ordered inverse spinel Mn2TiO4: calculated and measured properties

Formation energy
- calculated, r2SCANh: -2.647 eV/atom
- calculated, r2SCAN+U: -2.592 eV/atom
- calculated, HSE06: -2.516 eV/atom
- calculated, r²SCAN: -2.556 eV/atom
- measured: -1750 kJ/mol, or -2.5911 eV/atom (formation enthalpy, tetragonal, 298 K)

Volume
- calculated, r²SCAN: 11.45 Å³/atom
- calculated, r2SCANh: 11.48 Å³/atom
- calculated, r2SCAN+U: 11.67 Å³/atom
- calculated, HSE06: 11.57 Å³/atom
- measured: 11.64 Å³/atom (diffraction)

Density
- calculated, r2SCAN+U: 4.51 g/cm³
- calculated, r²SCAN: 4.59 g/cm³
- calculated, r2SCANh: 4.58 g/cm³
- calculated, HSE06: 4.55 g/cm³
- measured: 4.49 g/cm³ (α)